Simulation summary

| compound | space group | system | theory | result | measured |
|---|---|---|---|---|---|
| tetragonal scheelite BiVO4 | I41/a | - | DFT (PBEsol) | volume 12.6 Å³/atom | BiVO4 (Pbcn): volume = 13.46 Å³/atom (diffraction) |
| monoclinic Ta2NbCN2 | Pm | +3% biaxial strain in the (100) plane, other dimensions held | DFT (PBE) | mean distance to the nearest neighbour 2.125 Å; shortest distance from N to its first shell of neighbours 2.052 Å; longest distance from N to its first shell of neighbours 2.252 Å | - |
| trigonal SbBP2 | P-3m1 | - | rev-vdW-DF2 | density of states within about 0.2 eV of the Fermi level 0.278 states/eV per atom | - |
| Ni6SiSe2 | I4mm | - | r²SCAN+rVV10 | density of states within about 0.2 eV of the Fermi level 0.545 states/eV per atom | - |